DFT results

## PdPtAuCu2 (space group #8), at 2.5 GPa
EAM (force field) results
remark: without LO-TO splitting
highest Γ-point phonon frequency: 207 1/cm

## MnHfF6 (space group #148)
PBEsol+DMFT results
computed energy band gap: 5.77 eV

## RbKSb2S4 (space group C2)
PET-OMat-S+D3(BJ) (machine-learned potential) results
lowest zone-center optical phonon frequency (negative if imaginary): 43.66 1/cm

## Nb2OsNiSn2 (space group I-42d)
PBEsol results
remark: doubtful: the gap is so narrow that the bands may be inverted
harmonic average of the effective mass of holes over crystal directions: 0.360 m_0

## α-As2Te3, -3% uniaxial strain along [001]
LDA results
volume per atom: 26.2 Å^3/atom
experimental value: unstrained As2Te3 (C2/m): volume 28.35 Å³/atom (300 K, diffraction)

## YScAlN3 (space group #156), -1.6% uniaxial strain along [1-100]
PBEsol results
lowest zone-center optical phonon frequency (negative if imaginary): 143.9 1/cm
lattice thermal conductivity (κxx + κyy + κzz)/3 at 300 K: 8.693 W m⁻¹ K⁻¹
lattice thermal conductivity perpendicular to the c axis at 300 K: 9.052 W m⁻¹ K⁻¹
c-axis lattice thermal conductivity at 300 K: 7.976 W m⁻¹ K⁻¹
average lattice thermal conductivity of the isotopically pure crystal at 300 K: 8.694 W m⁻¹ K⁻¹

## LiNaAg2Se2 (space group #164)
HSE06 results
D_calc: 5.347 g cm⁻³
avg. NN distance rNN: 2.766 Å
a: 4.462 Å
cell length c: 7.269 Å
mean distance d_avg of the 12 nearest atoms from the Li site: 2.983 Å

## Cu3AsS4 (space group #215), +1% biaxial strain in the (111) plane
HSE06 results
remark: doubtful
computed minimum vertical band gap: 0.831 eV
experimental value: unstrained Cu3AsS4 (Pmn21): smallest direct gap 1.44 eV (optical and photocurrent spectra)

## ReFeCo (space group #156)
r2SCAN results
remark: doubtful
enthalpy of formation: 0.19 eV atom⁻¹

## ordered ZrSe1.5Te0.5 (space group #156)
rVV10 results
enthalpy of formation: -1.19 eV atom⁻¹

## MnFe2Co3 (space group #123), -1.2% biaxial strain in the (110) plane
r2SCAN results
computed energy band gap: 0.00 eV

## Ti3Al (space group #194)
PET-OMAD-S (machine-learned potential) results
remark: without LO-TO splitting
highest Γ-point phonon frequency: 312 1/cm

## InAl3Sb3As (space group #156)
BEEF-vdW results
elastic stiffness c44: 21.15 GPa
polycrystalline Poisson's ratio ν (Hill average): 0.271
empirical Vickers hardness estimate: 3.800 GPa
vL (polycrystal): 4.287 km/s
polycrystalline transverse sound velocity: 2.405 km/s
θD^el: 255.5 K

## LiInSi2O6 (space group C222)
r2SCAN results
remark: doubtful
harmonic average of the effective mass of holes over crystal directions: 2.411 m_0

## W2CSi (space group Pmc21)
PBEsol results
remark: without LO-TO splitting
highest Γ-point phonon frequency: 689 1/cm

## HgCu4 (space group #87), -2% uniaxial strain along [110]
r2SCAN results
remark: without LO-TO splitting
highest Γ-point phonon frequency: 201 1/cm